{"formula": "beta-GaSe", "sg": "P63/mmc", "case": "sheet, 1 layer", "xc": "HSE06@PBE", "calculated minimum vertical band gap [eV]": 2.963, "observed": "bulk GaSe (P63/mmc): smallest direct gap = 1.97 eV (powder, diffuse reflectance)"}
{"formula": "Ga2TeSe", "sg": "P6_3mc, no. 186", "case": "ultrathin sheet, 2 monolayers", "xc": "r2SCAN+D3(BJ)", "calculated minimum vertical band gap [eV]": 1.371, "observed": "GaTe0.5Se0.5 (alloy, monoclinic, C2/m): band gap = 1.8 eV (nanostructure, photoluminescence)"}